B1 KF; LDA; a-axis lattice constant 5.163 angstrom; vs experiment: a = 5.35 Å (single crystal)
Ni2B in I4/mcm; HSEsol; a-axis lattice constant 4.860 angstrom; lattice constant c 4.214 angstrom; vs experiment: a = 4.98, c = 4.24 Å (CuAl2 type (C16))
LiEuPSe4 in Ama2; revPBE; a-axis lattice constant 9.375 angstrom; b lattice parameter 10.307 angstrom; lattice constant c 8.655 angstrom; vs experiment: a = 10.559, b = 10.415, c = 6.492 Å (crystal structure refinement, on the paper's own axes)
zircon-type GdVO4; revPBE+D3; a-axis lattice constant 7.217 angstrom; lattice constant c 6.362 angstrom; vs experiment: a = 7.21, c = 6.346 Å (298 K, powder XRD)